formula  symmetry  theory  average volume per atom [A^3/atom]  experiment
C8H6N2O  P21/c  r2SCAN+rVV10  9.3  -
barium strontium gold arsenide BaSrAu2As2  P-3m1  r2SCAN+rVV10  25.6  -
silver palladium fluoride AgPdF4  I4/mcm  DFT (r2SCAN)  13.4  -
YSc3Se2  C2/m  DFT (r2SCAN)  22.7  -
rubidium copper sulfide Rb3Cu8S6  C2/m  DFT (r2SCAN)  19.2  volume = 19.62 Å³/atom (diffraction)
Ca-La-Au compound CaLa3Au2  Pmc21  DFT (r2SCAN)  30.3  -
cesium lead oxide Cs2PbO2  P-1  r2SCAN+rVV10  27.6  -
potassium silver titanium sulfide KAg3TiS4  P-43m  r2SCAN+rVV10  25.4  -